formula, space group, case, observed, theory, remark, result
GaIn3Se6, "R3, no. 146", -, -, r²SCAN, -, E_f -0.60 eV/atom
PtLa2Te, "R-3m, no. 166", -, -, optB88-vdW, -, E_f -1.39 eV/atom
CoMoTiHf, "P4mm, no. 99", -, -, MACE-MPA-0 (machine-learned potential), without LO-TO splitting, maximum zone-center phonon frequency (no LO-TO splitting) 239 cm^-1
Zn4HgSSe4, "R3m, no. 160", +1% biaxial (10-10) strain at constant perpendicular cell length, -, r²SCAN, -, lowest zone-center optical phonon frequency (negative if imaginary) 23.40 cm^-1
NiNb2, "Fmmm, no. 69", -, -, r²SCAN, -, a 3.558 Å; lattice parameter b 4.192 Å; lattice parameter c 12.38 Å; calculated density 8.796 g/cm^3; average nearest-neighbor distance 2.609 Å; average bond length from Nb to its 12 closest atoms 2.846 Å
HfSn2S6, R-3, at 2 GPa, -, r2SCAN+D3(BJ), -, a 6.294 Å; lattice parameter c 17.15 Å; calculated density 5.149 g/cm^3; average nearest-neighbor distance 2.553 Å
V2ZnO6, "Amm2, no. 38", +2% biaxial strain parallel to (001), "unstrained V2ZnO6 (C2/m): band gap 2.09 eV (powder, diffuse reflectance)", LDA+U, -, computed band gap 2.13 eV
Nb4N2SnS, P-6m2, -, -, LDA, -, V/N 14.1 Å³/atom
PbCdAu2S2Se2, "Fmm2, no. 42", -, -, PBEsol+D3, -, N(E) within ~0.2 eV of E_F 0.393 states/eV per atom
GaRhS, "Pmn21, no. 31", -, -, HSE06, -, average electron effective mass 0.63 m₀
Au2B, "Pnnm, no. 58", -, -, vdW-DF-cx, -, V/N 15.3 Å³/atom
ZnPtHfMg, "F-43m, no. 216", +1.5% biaxial (001) strain at constant perpendicular cell length, -, HSE06, -, N(E) within ~0.2 eV of E_F 0.376 states/eV per atom; mean carrier speed at the Fermi energy 5.132 10⁵ m/s; E_strain 6.422 meV per atom; average in-plane stress (σ_xx + σ_yy)/2 (tensile > 0) 3.829 GPa